Compound	Symmetry	Case	Theory	Volume per atom [A^3/atom]	measured
Al3GaP4	P-43m	-0.8% biaxial strain in the (111) plane	GFN1-xTB (tight binding)	21.4	-
Cd4SSeTe2	Pm	-	r2SCAN+rVV10	24.7	-
ordered Ta₀.₅Nb₀.₅P	C2	+0.5% (010) biaxial strain	PET-OMat-S (machine-learned potential)	16.1	-
rock-salt LaN	-	-	WC	18.2	volume = 18.30 Å³/atom (diffraction)
galena (PbS)	Fm-3m	-	PBE	27.1	volume = 25.98 Å³/atom (200 K, diffraction)
Zn₃In₂S₆	P3m1	+0.75% uniaxial deformation along [1-100]	PET-OMat-S+D3(BJ) (machine-learned potential)	21.5	unstrained Zn3In2S6 (P3m1): volume = 22.29 Å³/atom (diffraction)
MoSTe	P-3m1	-	PET-MAD-S 1.6+D3(BJ) (machine-learned potential)	21.6	-
rock-salt InAs	-	-	r2SCAN	23.0	InAs (F-43m): volume = 27.79 Å³/atom (diffraction)
CuAu-ordered In₀.₅Ga₀.₅P	P-4m2	-	revTPSS	23.0	-
K2Hg3Ge2S8	C2	-	CHGNet 0.3.0 (machine-learned potential)	28.0	volume = 25.76 Å³/atom (293 K, diffraction)
PdIrCo₄Pt₂	P2/m	-	MACE-MPA-0 (machine-learned potential)	13.5	-
K₃RbSeTe₄	Imm2	-0.5% (001) biaxial strain	PBE	43.1	-
MnFe2Ni3	Pmmm	-0.75% biaxial strain in the (100) plane	PBEsol	10.6	-
ordered ZnS₀.₅Se₀.₅	P3m1	-	LDA	20.2	-
CsLi2CuS2	P-6m2	-	SevenNet-0 (machine-learned potential)	23.6	-
PbSnSSe	R3m	+0.8% (0001) biaxial strain	LDA	25.9	-